First-principles data

When cubic NbCo2Cu (Fm-3m) (cell parameters taken from NbCo2Al) is calculated with r2SCAN, the electronic density of states near the Fermi level (within about 0.2 eV) is 1.184 states/eV per atom, the average v_F is 2.375 10⁵ m/s, the DOS spin polarization near E_F is -38.13 % and the largest atomic spin magnetic moment is 1.353 Bohr magnetons.
When Sr4Zn (Pm-3m) (on the lattice of Sr4Ag) is calculated with PBEsol (remark: doubtful), the electronic density of states near the Fermi level (within about 0.2 eV) is 1.563 states/eV per atom.
We ran PBEsol on trigonal KCdSbBr6 (P312) and found that its Voigt–Reuss–Hill shear modulus is 4.76 GPa, its Young's modulus (Voigt–Reuss–Hill average) is 12.67 GPa, its second-order elastic constant C11 is 27.00 GPa, its second-order elastic constant C12 is 15.19 GPa, its second-order elastic constant C13 is 9.02 GPa and its second-order elastic constant C33 is 10.58 GPa.
When monoclinic HfTaPdSi2 (Cm) is calculated with r2SCAN, the density is 11.05 g/cm3, the average nearest-neighbor distance is 2.500 Å, the mean nearest-neighbour (NN) distance of hafnium for a coordination number of 15 is 3.010 Å and the mean nearest-neighbour (NN) distance of tantalum for a coordination number of 15 is 3.009 Å.
When tetragonal Ca2AgAl7 (P4mm) is calculated with PBEsol, the intrinsic resistivity at 300 K is 13.4 uOhm cm.
When SrLuCuS3 (Cmcm) is calculated with HSE06, the calculated VBM–CBM gap is 2.29 eV.
We ran r2SCAN on tetragonal SrPbP (P4/nmm) (pressurized to 3 GPa) and found that its calculated VBM–CBM gap is 0.00 eV.
We ran PBEsol on rhombohedral Rb2PbSe2O8 (R-3m) and found that its CBM effective mass is 0.61 m_0.
When rhombohedral ordered NaCl0.5Br0.5 (R-3m) is calculated with LDA, the volume is 22.5 Å³/atom.
When trigonal Pb3S2Te (P-3m1) is calculated with PBEsol (remark: doubtful), the lattice thermal conductivity in the c direction at room temperature is 1.002 W m-1 K-1.
We ran HSE06 on rhombohedral LaAu2Al (R-3m) and found that its Debye temperature Θ_D from the average sound velocity is 185.2 K.
When orthorhombic ordered CaRu2GeAs0.5P0.5 (Amm2) is calculated with SCAN+rVV10, the E_form is -0.78 eV per atom.
When Pd2S2IBr3 (Pm) is calculated with rVV10, the E_form is -0.40 eV per atom.
We ran HSE06 on InGa4N5 (R3m) and found that its volume is 12.2 Å³/atom.
When hexagonal YHBr2 (P63/mmc) (biaxially strained by -1.2% in the (0001) plane) is calculated with LDA, the volume is 20.3 Å³/atom.
When orthorhombic Fr2KTl3Cl6 (Amm2) is calculated with PET-MAD-S 1.6 (machine-learned potential) (remark: without LO-TO splitting), the top zone-centre optical mode is 166 1/cm.
When zinc-blende CdTe is calculated with LDA, the calculated VBM–CBM gap is 0.61 eV. Experimentally, it has a band gap of 1.44 eV.
When hexagonal BaAuCu (P-6m2) is calculated with r2SCAN+D3(BJ)-ATM, the E_form is -0.45 eV per atom.
We ran r2SCAN on tetragonal Ti2TaMo3 (P4mm) and found that its electronic density of states near the Fermi level (within about 0.2 eV) is 1.097 states/eV per atom, its ħω_p (directional average) is 5.488 eV, its basal-plane Drude plasma energy ħω_p is 6.298 eV, its c-axis Drude plasma frequency is 3.318 eV, its ρ_0λ averaged over transport directions is 7.226 10⁻¹⁶ Ω m² and its basal-plane resistivity scaling figure of merit (ρ_0λ) is 5.523 10⁻¹⁶ Ω m².
We ran MACE-MPA-0 (machine-learned potential) on rhombohedral Pb3Nb2O8 (R-3m) (cell parameters taken from Ba3Nb2O8) and found that its lowest Γ-point phonon frequency excluding acoustic modes (imaginary reported as negative) is -42.81 1/cm.
We ran HSE06 on triclinic ordered SrAs0.25P2.75 (P1) (cell parameters taken from Ba4AsP11) and found that its average nearest-neighbor distance is 2.438 Å and its average of the 10 shortest interatomic distances from the Sr site is 3.418 Å.
We ran PBEsol on orthorhombic ordered MgZn0.5Cd0.5PtO4 (Imm2) (uniaxial strain ∥ [010]: -0.5%) (remark: doubtful) and found that its ⟨ε_∞⟩ is 5.363 and its polarization-averaged long-wavelength refractive index is 2.316.
We ran r2SCAN on rhombohedral Ga2S3 (R-3c) (cell parameters taken from Sc2S3) and found that its average of the 6 shortest interatomic distances from the Ga site is 2.597 Å.
When trigonal Hf3V2CN4 (P3m1) is calculated with PET-OMat-S (machine-learned potential), the Voigt–Reuss–Hill shear modulus is 143.0 GPa, the Young's modulus (Voigt–Reuss–Hill average) is 362.6 GPa, the second-order elastic constant C11 is 467.2 GPa, the second-order elastic constant C12 is 131.1 GPa, the second-order elastic constant C13 is 136.6 GPa and the second-order elastic constant C33 is 621.5 GPa.
We ran LDA on monoclinic Sn2TaSe4Te2 (C2/m) (biaxially strained by +0.5% in the (001) plane) and found that its volume is 25.6 Å³/atom.
When galena (PbS) (Fm-3m) is calculated with r2SCAN, the calculated VBM–CBM gap is 0.70 eV. Experimentally, it has a band gap of 0.41 eV (direct).
We ran HSE06 on monoclinic ScTaO4 (C2/c) (cell parameters taken from LuTaO4) and found that its calculated VBM–CBM gap is 5.33 eV.
We ran PBEsol on rhombohedral GaBAs2 (R3m) (biaxially strained by +1% in the (10-10) plane) and found that its E_strained − E_unstrained is 2.182 meV per atom and its mean in-plane stress σ_∥ (positive = tensile) is 2.102 GPa.
We ran MACE-MPA-0 (machine-learned potential) on rhombohedral ordered CdS0.8Te0.2 (R3m) and found that its second-order elastic constant C44 is 12.10 GPa, its ν (Hill average) is 0.363, its longitudinal wave speed c_L in a polycrystal is 3.624 km/s, its transverse sound velocity v_t of the polycrystalline aggregate is 1.682 km/s and its Debye temperature Θ_D from the average sound velocity is 185.2 K.
When TaRhFe (P63/mmc) is calculated with WC (remark: doubtful: it includes the strain energy of another functional's geometry), the E_form is -0.28 eV per atom.
When trigonal In2B4As3Sb3 (P3m1) is calculated with r2SCAN (remark: without LO-TO splitting), the top zone-centre optical mode is 646 1/cm.
We ran AK13 on MgTl2SnS4 (I-42m) and found that its ⟨ε_∞⟩ is 5.172 and its polarization-averaged long-wavelength refractive index is 2.274.